Bi2Ni (C2/m), (001) facet, 5.5 Å thick layer | GGA-PBE | E_vac − EF 3.98 eV
ZrHf (R-3m), (10-10) facet, 3.6 Å thick layer | GGA-PBE | E_vac − EF 3.26 eV
Ta2PdS5Se (Cm), freestanding sheet, 2-layer slab | LDA (remark: doubtful) | E_vac − EF 5.64 eV
CuNi2I6 (C2/m), sheet, 1 layer | WC (remark: not the ground state) | E_vac − EF 5.29 eV
ZrSnS2Se2, freestanding sheet | GGA-PBEsol | E_vac − EF 6.16 eV
hcp Ni (P63/mmc), (10-10) facet, 8.6 Å thick layer | r²SCAN | E_vac − EF 4.74 eV; vs experiment: Ni (Fm-3m): work function 5 eV (approximate, surface before oxidation)
TiGePTe2 (R3m), freestanding sheet, 3-layer slab | r2SCAN+D3(BJ)-ATM (remark: doubtful) | E_vac − EF 5.24 eV
Zr2Au (I4/mmm), (001) facet, 17.1 Å thick layer | LDA | E_vac − EF 4.20 eV
AuCa3 (Pnma), (100) facet, 3.9 Å thick layer | GGA-PBEsol | E_vac − EF 2.73 eV
WGeSi, thin (110)-oriented layer, thickness of about 9 Å, with substitution of the outermost Ge by Ta | GGA-PBE | E_vac − EF 4.52 eV
Sb2TaNbS8, sheet | HSE | E_vac − EF 5.60 eV
LuS, thin (001)-oriented layer, thickness of about 11 Å, with substitution of the outermost Lu by Sc | GGA-PBEsol | E_vac − EF 2.88 eV
AuLa, thin (110)-oriented layer, thickness ≈ 10 Å | GGA-PBEsol | E_vac − EF 2.87 eV
NiCuSb2 (P-3m1), (10-10) surface, 7.0 Å film | GGA-PBEsol | E_vac − EF 4.72 eV
Ni3Fe2Mn (P2/m), (001) facet, 12.2 Å thick layer | LDA | E_vac − EF 4.95 eV
ScSbSTe2 (R3m), sheet, 2 layers | LDA | E_vac − EF 3.32 eV
GaGdMg (P-62m), (10-10) facet, 6.3 Å thick layer | r²SCAN | E_vac − EF 3.13 eV
Co, thin (001)-oriented layer, thickness of about 14 Å, with substitution of the outermost Co by Rh | GGA-PBEsol | E_vac − EF 5.18 eV
VTi2N3 (I4/mmm), (001) facet, 6.3 Å thick layer | r²SCAN | E_vac − EF 2.89 eV
TiZrTe4 (P2/m), freestanding sheet, 1 ML | PBE+D3(BJ) | E_vac − EF 4.84 eV
GaSe, neutral Ga-on-Se antisite in a sheet, 36-atom cell | r²SCAN (remark: doubtful) | E_vac − EF 5.04 eV
MgScGe2 (Amm2), (010) surface, 4.0 Å film | GGA-PBE | E_vac − EF 3.77 eV
ScSnSbTe4, neutral Sn on the Sb site (Sn(Sb)) in a sheet, 28-atom simulation cell | LAK (remark: doubtful) | E_vac − EF 4.28 eV
monoclinic Nb6C5 (C2/m), (110) surface, 4.5 Å film | GGA-PBE | E_vac − EF 3.38 eV
GaS, Si replacing Ga (Si(Ga)) in a sheet, 1/18 substitution | GGA-PBE (remark: doubtful) | E_vac − EF 3.74 eV
1T-TaS2 (P-3m1), sheet, 3 layers | rev-vdW-DF2 | E_vac − EF 5.31 eV; vs experiment: TaS2 (P-3m1): work function 5.2 eV
Fe4Se3S, freestanding sheet | LDA (remark: doubtful) | E_vac − EF 4.32 eV
C (Fmmm), freestanding sheet, 1 ML | optB88-vdW | E_vac − EF 4.49 eV; vs experiment: C (graphene, P63/mmc): work function 4.34 eV (monolayer, film)
In2ScLa3 (P-3m1), (10-10) facet, 4.8 Å thick layer | GGA-PBE | E_vac − EF 3.03 eV
Pt2GeSi (Pmn21), (100) surface, 3.6 Å film | GGA-PBEsol | E_vac − EF 4.88 eV
Pt6STe5 (Cm), (010) facet, 11.7 Å thick layer | GGA-PBEsol | E_vac − EF 4.88 eV
C49-TiSi2, (001) facet, 8.8 Å thick layer | LDA | E_vac − EF 4.73 eV; vs experiment: TiSi2 (Fddd): work function 4.53 eV (photoemission in ultrahigh vacuum)